RPBE gives body-centered cubic V a volume per atom of 14 Å³/atom. In experiments on it, the volume is 13.82 Å³/atom (diffraction).

PET-OMat-S (machine-learned potential) predicts that Ga4Al2P3As3 (Cm) (+1% uniaxial strain along [010]) has a volume per atom of 22 Å³/atom.

SevenNet-0 (machine-learned potential) gives ordered WGe0.5Si1.5 (Cmmm) (uniaxial [100] strain of -3%) a volume per atom of 14 Å³/atom.

PBEsol predicts that CuFeSe2 (P-42m) (under biaxial strain of -3% in the (001) plane) has a volume per atom of 18 Å³/atom. In experiments on unstrained CuFeSe2 (P-42c), the volume is 21.12 Å³/atom (diffraction).

r2SCAN gives Al2O6SrTi (R32) a volume per atom of 10 Å³/atom.

PBEsol predicts that As3Cu4Mn4P (Amm2) (under biaxial strain of -2% in the (001) plane) (remark: not the ground state) has a volume per atom of 13 Å³/atom.

PET-OMat-S (machine-learned potential) predicts that Al4Te2SeS (Pm) (-0.5% biaxial strain in the (100) plane) has a volume per atom of 29 Å³/atom.

PET-OMat-S (machine-learned potential) predicts that Al2LiPd (Fm-3m) has a volume per atom of 14 Å³/atom. In experiments on Al2LiPd (Fm-3m), the volume is 13.81 Å³/atom (diffraction).

AM05 gives antifluorite Mg2Pb a volume per atom of 27 Å³/atom. When Mg2Pb (Fm-3m) is measured, the volume is 26.38 Å³/atom (293 K, diffraction).

r²SCAN+D3(BJ) gives MoReSe4 (P-6m2) (6 GPa) a volume per atom of 18 Å³/atom.

rigid-ion Morse (force field) gives Al6O12SrZr (C2) (under biaxial strain of -2% in the (100) plane) a volume per atom of 11 Å³/atom.

PET-OMat-S (machine-learned potential) predicts that NbBSi2 (R3m) (remark: doubtful: it relaxed to a cell whose proportions differ from the given one's by over 8%) has a volume per atom of 14 Å³/atom.

PBEsol gives Au3In4Sn2 (P-3m1) (P-3m1 order with 67% unlike pairs) a volume per atom of 24 Å³/atom.

PBE+U predicts that Mn2O6SbV (P-1) has a volume per atom of 14 Å³/atom.

PBEsol gives Fe3Co2Pt (P4/mmm) (-2.25% biaxial strain in the (001) plane) a volume per atom of 12 Å³/atom.

LDA predicts that O6Si2Zr (C222) (under biaxial strain of -1.2% in the (001) plane) has a volume per atom of 17 Å³/atom.

PBE gives AlN2Nb (P3m1) (12 GPa) a volume per atom of 11 Å³/atom.

SevenNet-0 (machine-learned potential) gives ScGaN2 (P4/mmm) (at 6 GPa) a volume per atom of 10 Å³/atom.

PBE+D2 predicts that Na3As-type Na3Sb has a volume per atom of 27 Å³/atom. Measurements on it find a volume of 29.48 Å³/atom (diffraction).

PBE gives Co3CuNi4 (P4mm) (uniaxial [100] strain of +1%) a volume per atom of 11 Å³/atom.

CHGNet 0.3.0 (machine-learned potential) predicts that ordered Hf0.5Zr0.5O2 (Pc) (under biaxial strain of -1.6% in the (001) plane) has a volume per atom of 11 Å³/atom.

rigid-ion Morse (force field) gives Ba2O6SnZr (P4/mmm) (uniaxial [110] strain of -2%) a volume per atom of 14 Å³/atom.

PBE predicts that Ge2Pb (P-6m2) has a volume per atom of 30 Å³/atom.

PET-OMat-S (machine-learned potential) predicts that rhombohedral GeTe (under biaxial strain of +0.8% in the (11-20) plane) has a volume per atom of 29 Å³/atom. Experiment gives unstrained GeTe (Fm-3m) a volume of 26.81 Å³/atom (diffraction).

LAK gives As5B2Ga2In (I-4m2) a volume per atom of 21 Å³/atom.

LDA gives ZrTa3Si4 (Pmm2) (remark: doubtful: it relaxed to a cell whose proportions differ from the given one's by over 8%) a volume per atom of 16 Å³/atom.

PBEsol predicts that Sr2TiSnO6 (Fm-3m) has a volume per atom of 13 Å³/atom.

Stillinger-Weber (force field) gives Cd6S2Se3Te (P31m) (uniaxial [0001] strain of +1.2%) a volume per atom of 28 Å³/atom.

GFN1-xTB (tight binding) gives SiGe (I-4m2) a volume per atom of 18 Å³/atom.

r2SCAN gives AlAsO4 (I-4) a volume per atom of 16 Å³/atom. Experiment gives AlAsO4 (P3121) a volume of 13.61 Å³/atom (173 K, diffraction).

PBE+D3(BJ) predicts that NbSTe (P6_3mc) has a volume per atom of 22 Å³/atom.

PBEsol gives InGaAlSb3 (P3m1) (-1% uniaxial strain along [1-100]) a volume per atom of 31 Å³/atom.